DFT results

lanthanum tin tantalum oxide LaSn$_2$TaO$_6$ [No. 12]
functional: MACE-MPA-0 (machine-learned potential)
remark: without LO-TO splitting
highest zone-center phonon: 739 cm-1

Ru2AsO [Pmm2]
functional: LDA
remark: without LO-TO splitting
highest zone-center phonon: 307 cm-1

intermetallic LiScAuSn [No. 216]
functional: PBEsol
remark: without LO-TO splitting
highest zone-center phonon: 340 cm-1

lithium antimonide LiSb$_2$ [No. 63]
functional: PET-OMat-S (machine-learned potential)
remark: without LO-TO splitting
highest zone-center phonon: 290 cm-1

ordered Na$_{1.5}$Li$_{1.5}$Sb [No. 156]
functional: PET-MAD-S 1.6 (machine-learned potential)
remark: without LO-TO splitting
highest zone-center phonon: 314 cm-1

ScZn2Se3F [P-6m2]
functional: PET-MAD-S 1.6 (machine-learned potential)
remark: without LO-TO splitting
highest zone-center phonon: 331 cm-1

intermetallic V$_6$CoCu [No. 187]
functional: MACE-MPA-0 (machine-learned potential)
remark: without LO-TO splitting
highest zone-center phonon: 200 cm-1

rhombohedral GaLaO$_3$ [No. 167], +2.4% (0001) biaxial strain, out-of-plane dimension fixed
functional: r2SCAN
remark: without LO-TO splitting
highest zone-center phonon: 656 cm-1

AlBNP [R3m]
functional: PBE+D3(BJ)
remark: without LO-TO splitting
highest zone-center phonon: 853 cm-1

orthorhombic SiSe$_2$, -0.75% (001) biaxial strain
functional: rev-vdW-DF2
remark: without LO-TO splitting
highest zone-center phonon: 483 cm-1
experimental value: unstrained SiSe2 (bulk chain structure of edge-sharing tetrahedra, Ibam): highest zone-centre phonon 515 cm⁻¹ (Raman)

cinnabar HgTe [P3121], at 2 GPa
functional: PW91
remark: without LO-TO splitting
highest zone-center phonon: 158 cm-1
experimental value: HgTe (zinc blende, F-43m): highest zone-centre phonon 116 cm⁻¹ (film, 1.5 K, resonant Raman scattering)

Li2Ag [P6/mmm]
functional: PET-MAD-S 1.6 (machine-learned potential)
remark: without LO-TO splitting
highest zone-center phonon: 398 cm-1